Within DD-RSH-CAM, Ca2HgO2I2 (space group C2/m) is found to have a theoretical smallest direct gap of 4.359 eV.

Within EAM (force field), Fe3Co2Al3 (space group R3m, #160) (under an applied pressure of 3 GPa) is found to have a volume of 12.4 Å³/atom.

Within rev-vdW-DF2, CO2 (space group Pbcn) (at 0.5 GPa) is found to have a volume of 13.8 Å³/atom. In the lab, CO2 (Pa-3) at ambient pressure shows a volume of 14.82 Å³/atom (150 K, diffraction).

ordered Hf0.25Zr0.75Se1.5Te0.5 (space group P3m1, #156) was studied in rev-vdW-DF2, where its volume equals 26.3 Å³/atom.

Within r²SCAN+D3(BJ), ZrPt2Se6 (space group C2/m, #12) is found to have a hole mass (harmonic mean over directions) of 0.615 m_e.

LaPd5 (space group F-43m, #216) was studied in SevenNet-0 (machine-learned potential), where its energy of formation equals -0.58 eV/atom.

Within r²SCAN+D3(BJ), NbO3 (space group P2_1/m, #11) is found to have a density of states within about 0.4 eV of the Fermi level of 0.107 states/eV per atom.

NaLaTi2O6 (space group P4/mmm, #123) (+1% (100) biaxial strain) was studied in DFT-PBEsol, where its volume equals 11.7 Å³/atom.